NiSnF6 (No. 148) by r²SCAN (remark: without LO-TO splitting) → highest optical phonon frequency at Γ 612 cm-1
CaF2 (No. 225), Immm starting geometry by PET-OMAD-S (machine-learned potential) (remark: without LO-TO splitting) → highest optical phonon frequency at Γ 317 cm-1 [experimental value: highest zone-centre phonon = 320 cm⁻¹ (fluorite, Raman spectroscopy)]